r2SCAN+rVV10 run on C4H7ClN2Na2O4S (space group Imma) finished: gap slope with pressure = -83.8 meV/GPa, computed gap slope with log volume = 2.08 eV, computed least direct gap slope with log volume = 2.08 eV, hydrostatic bulk modulus = 24.8 GPa
r2SCAN+rVV10 run on C25H28O4 (space group P1) finished: gap slope with pressure = -57.5 meV/GPa, computed gap slope with log volume = 0.75 eV, computed least direct gap slope with log volume = 0.54 eV, hydrostatic bulk modulus = 13.1 GPa
r2SCAN+rVV10 run on Au2 K2 S4 Sn1 (space group P-1) finished: gap slope with pressure = -17.8 meV/GPa, computed gap slope with log volume = 0.40 eV, computed least direct gap slope with log volume = 0.48 eV, hydrostatic bulk modulus = 22.8 GPa
r2SCAN+U run on B1 H2 Mn1 O6 P1 (space group P3221) finished: gap slope with pressure = 5.4 meV/GPa, computed gap slope with log volume = -0.48 eV, log moment slope with log volume = 0.04, hydrostatic bulk modulus = 88.8 GPa
r2SCAN+U+rVV10 run on Br9 Mo2 Rb3 (space group P63/mmc) finished: gap slope with pressure = -79.4 meV/GPa, computed gap slope with log volume = 1.29 eV, computed least direct gap slope with log volume = 1.30 eV, log moment slope with log volume = 0.12, hydrostatic bulk modulus = 16.3 GPa
r2SCAN+U run on Cr1 Ge1 Mn1 O6 (space group P42nm) finished: gap slope with pressure = 13.4 meV/GPa, computed gap slope with log volume = -3.36 eV, computed least direct gap slope with log volume = -2.96 eV, log moment slope with log volume = 0.53, hydrostatic bulk modulus = 252 GPa
r2SCAN+rVV10 run on Sr2Ca2Sb2S (space group I4/mmm) finished: gap slope with pressure = -34.4 meV/GPa, computed gap slope with log volume = 1.44 eV, computed least direct gap slope with log volume = 1.23 eV, hydrostatic bulk modulus = 41.9 GPa
r²SCAN run on Cu2 F8 Sr1 (space group I-4) finished: gap slope with pressure = -3.5 meV/GPa, computed gap slope with log volume = 0.12 eV, computed least direct gap slope with log volume = 0.12 eV, hydrostatic bulk modulus = 35.3 GPa
r²SCAN run on Cs2 F6 La1 Rb1 (space group P21/c) finished: gap slope with pressure = 113 meV/GPa, computed gap slope with log volume = -3.20 eV, computed least direct gap slope with log volume = -3.20 eV, hydrostatic bulk modulus = 28.3 GPa
r2SCAN+U run on Ca2ScMoO6 (space group C2/m) finished: gap slope with pressure = -6.6 meV/GPa, computed gap slope with log volume = 1.09 eV, computed least direct gap slope with log volume = 1.01 eV, log moment slope with log volume = 0.36, hydrostatic bulk modulus = 164 GPa
r²SCAN run on alpha-KAlH4 finished: gap slope with pressure = -133 meV/GPa, computed gap slope with log volume = 1.68 eV, computed least direct gap slope with log volume = 1.33 eV, hydrostatic bulk modulus = 12.7 GPa
r²SCAN run on Mg1 P4 (space group P21/c) finished: gap slope with pressure = -44.6 meV/GPa, computed gap slope with log volume = 2.80 eV, computed least direct gap slope with log volume = 3.12 eV, hydrostatic bulk modulus = 62.9 GPa
r²SCAN run on LiInNb3Cl9 (space group P-1) finished: gap slope with pressure = -24.3 meV/GPa, computed gap slope with log volume = 0.51 eV, computed least direct gap slope with log volume = 0.22 eV, hydrostatic bulk modulus = 21.1 GPa
r2SCAN+rVV10 run on Ir1 Pd1 Se6 (space group P-1) finished: gap slope with pressure = -81.2 meV/GPa, computed gap slope with log volume = 2.45 eV, computed least direct gap slope with log volume = 2.15 eV, log moment slope with log volume = 1.89, hydrostatic bulk modulus = 30.1 GPa
r²SCAN run on C2 Cs1 O6 Pr1 (space group P-1) (remark: 4f levels left out) finished: gap slope with pressure = 30.7 meV/GPa, computed gap slope with log volume = -1.34 eV, computed least direct gap slope with log volume = -1.67 eV, hydrostatic bulk modulus = 43.8 GPa
r2SCAN+U run on Cr1 Nb1 O4 (space group C2/m) finished: gap slope with pressure = -17.7 meV/GPa, computed gap slope with log volume = 3.16 eV, computed least direct gap slope with log volume = 3.14 eV, log moment slope with log volume = 0.20, hydrostatic bulk modulus = 179 GPa [expt.: Cr1 Nb1 O4 (alloy, P42/mnm): bulk modulus = 180 GPa]
r²SCAN run on double perovskite Sr2MgMoO6 (space group P21/c) finished: gap slope with pressure = 6.3 meV/GPa, computed gap slope with log volume = -0.90 eV, computed least direct gap slope with log volume = -0.94 eV, hydrostatic bulk modulus = 142 GPa
r²SCAN run on Ba2DyNbO6 (space group Fm-3m) (remark: 4f levels left out) finished: gap slope with pressure = 16.1 meV/GPa, computed gap slope with log volume = -2.44 eV, computed least direct gap slope with log volume = -2.43 eV, hydrostatic bulk modulus = 151 GPa
r²SCAN run on Cs1 F4 O10 P3 Ti2 (space group P2/c) finished: gap slope with pressure = 87.9 meV/GPa, computed gap slope with log volume = -2.01 eV, computed least direct gap slope with log volume = -2.02 eV, hydrostatic bulk modulus = 22.9 GPa
r²SCAN run on Ho3 N4 O1 P1 (space group I4/mcm) (remark: 4f levels left out) finished: gap slope with pressure = 2.8 meV/GPa, computed gap slope with log volume = -0.54 eV, computed least direct gap slope with log volume = -1.61 eV, hydrostatic bulk modulus = 195 GPa
r2SCAN+rVV10 run on In2 Se5 (space group C2/m) finished: gap slope with pressure = -21.2 meV/GPa, computed gap slope with log volume = 0.43 eV, computed least direct gap slope with log volume = 0.34 eV, hydrostatic bulk modulus = 20.4 GPa
r²SCAN run on O1 Si1 Y1 (space group R-3m) finished: gap slope with pressure = -10.0 meV/GPa, computed gap slope with log volume = 1.12 eV, computed least direct gap slope with log volume = -0.96 eV, hydrostatic bulk modulus = 113 GPa
r2SCAN+rVV10 run on BiSiTe3 (space group P-31m) finished: gap slope with pressure = -227 meV/GPa, computed gap slope with log volume = 4.67 eV, computed least direct gap slope with log volume = 2.98 eV, hydrostatic bulk modulus = 20.6 GPa
r²SCAN run on Ge1 Li1 O4 Rh1 (space group Imma) finished: gap slope with pressure = 8.5 meV/GPa, computed gap slope with log volume = -1.25 eV, computed least direct gap slope with log volume = -0.75 eV, hydrostatic bulk modulus = 147 GPa
r2SCAN+U run on Sr3Fe2MoO9 (space group C2/m) finished: gap slope with pressure = -18.9 meV/GPa, computed gap slope with log volume = 3.01 eV, computed least direct gap slope with log volume = 3.01 eV, log moment slope with log volume = 0.09, hydrostatic bulk modulus = 159 GPa
r2SCAN+U run on Hf1 Ni1 O4 Zn1 (space group Imma) finished: gap slope with pressure = 23.0 meV/GPa, computed gap slope with log volume = -3.82 eV, computed least direct gap slope with log volume = -3.81 eV, log moment slope with log volume = 0.01, hydrostatic bulk modulus = 166 GPa
r²SCAN run on ordered Sr0.5Ca0.5O (space group P4/mmm) finished: gap slope with pressure = -7.0 meV/GPa, computed gap slope with log volume = 0.72 eV, computed least direct gap slope with log volume = 0.72 eV, hydrostatic bulk modulus = 103 GPa
r²SCAN run on Co1 P1 S1 (space group P213) finished: gap slope with pressure = 8.7 meV/GPa, computed gap slope with log volume = -1.38 eV, computed least direct gap slope with log volume = -1.69 eV, hydrostatic bulk modulus = 159 GPa
r2SCAN+U run on CrVO4-type TiPO4 (space group Cmcm) finished: gap slope with pressure = -14.6 meV/GPa, computed gap slope with log volume = 1.39 eV, computed least direct gap slope with log volume = 0.91 eV, log moment slope with log volume = 0.39, hydrostatic bulk modulus = 95.8 GPa [expt.: bulk modulus = 72 GPa (single crystal, room-temperature X-ray diffraction under pressure)]
r2SCAN+U run on Ba1 Bi1 La1 Ni1 O6 (space group P1) finished: gap slope with pressure = 2.4 meV/GPa, computed gap slope with log volume = -0.31 eV, computed least direct gap slope with log volume = -0.28 eV, log moment slope with log volume = 0.10, hydrostatic bulk modulus = 129 GPa
r²SCAN run on Ag1 Cu1 F3 (space group P-1) finished: gap slope with pressure = -47.1 meV/GPa, computed gap slope with log volume = 3.45 eV, computed least direct gap slope with log volume = 3.44 eV, log moment slope with log volume = 0.05, hydrostatic bulk modulus = 73.2 GPa
r2SCAN+rVV10 run on Cl6 Pd1 Sr1 (space group R-3m) finished: gap slope with pressure = -117 meV/GPa, computed gap slope with log volume = 1.84 eV, computed least direct gap slope with log volume = 2.06 eV, hydrostatic bulk modulus = 15.7 GPa